We ran HSE06+D3(BJ) on V2Hf2S5Se3 [Pm, no. 6] and found that its largest on-site spin moment is 1.575 Bohr magnetons.
We ran GLLB-SC on PbMgPF [P4/nmm] and found that its computed lowest direct band-gap energy E_dir is 1.623 eV.
We ran PET-MAD-S 1.6+D3(BJ) (machine-learned potential) on SnGeS2Se2 [Cm, no. 8] (+1% isotropic strain within the (100) plane) and found that its E(ε) − E(0) is 2.195 meV per atom and its mean biaxial stress (tension positive) is 1.524 GPa.
We ran PBEsol on Ti4MoCu3 [P4/mmm, no. 123] and found that its average volume per atom is 14.4 A^3/atom.
We ran LDA on TiFe2In [P4/mmm, no. 123] (magnetic ordering: 90° spiral) and found that its density of electronic states g(E) within roughly 0.4 eV on either side of the Fermi level is 1.226 states/eV per atom and its largest on-site spin moment is 0.367 Bohr magnetons.
We ran HSE06+D3(BJ) on Ge2H7N3O2 [P-1, no. 2] and found that its average volume per atom is 10.7 A^3/atom.
When TiMoIr4Ag2 [P-4m2, no. 115] is calculated with SevenNet-0 (machine-learned potential), the Hill-averaged shear modulus G_H is 52.15 GPa, the Young's modulus (Voigt–Reuss–Hill average) is 145.8 GPa, the elastic stiffness coefficient c11 is 298.7 GPa, the elastic stiffness coefficient c12 is 233.6 GPa, the elastic stiffness coefficient c13 is 204.2 GPa and the elastic stiffness coefficient c33 is 277.2 GPa.
When HfZrSi2C4 [P3m1, no. 156] is calculated with r2SCAN (remark: doubtful), the CBM effective mass is 0.67 m0.
We ran PBEsol on chalcopyrite AgInTe2 and found that its bulk modulus K is 45 GPa. Experimentally, AgInTe2 (I-42d) has a bulk modulus of 34.01 GPa (powder).
When MoTe2F [R-3m] (on the lattice of CrTe2F) is calculated with PBEsol, the mean nearest-neighbour (NN) spacing is 2.327 angstrom and the ⟨d_NN⟩ (Mo site, 6-fold coordination) is 2.682 angstrom.
We ran rev-vdW-DF2 on In4Ga2Se5S [P3m1, no. 156] (under uniaxial strain of -1.2% in the [1-100] direction) and found that its average volume per atom is 27.4 A^3/atom.
When SrSnHf2O6 [R3, no. 146] is calculated with PBEsol, the CBM effective mass is 1.33 m0.
When MoSi2-type Cr2Al (under uniaxial strain of +1.5% in the [001] direction) is calculated with PBEsol, the density of electronic states g(E) within roughly 0.2 eV on either side of the Fermi level is 0.867 states/eV per atom, the avg. Fermi velocity v_F is 2.726 10⁵ m/s, the E(ε) − E(0) is 1.975 meV per atom and the uniaxial stress (tension positive) is 3.475 GPa.
When La3NbSb5 [P6_3/mcm, no. 193] is calculated with PET-OMat-S (machine-learned potential), the average volume per atom is 27.9 A^3/atom.
We ran HISS on MgY2GaO [P4/mmm, no. 123] and found that its computed band gap E_g is 0.00 eV.
We ran LDA on Cs2PbHgCl6 [Fm-3m, no. 225] (under uniaxial strain of -3.6% in the [111] direction) (remark: doubtful) and found that its CBM effective mass is 0.27 m0.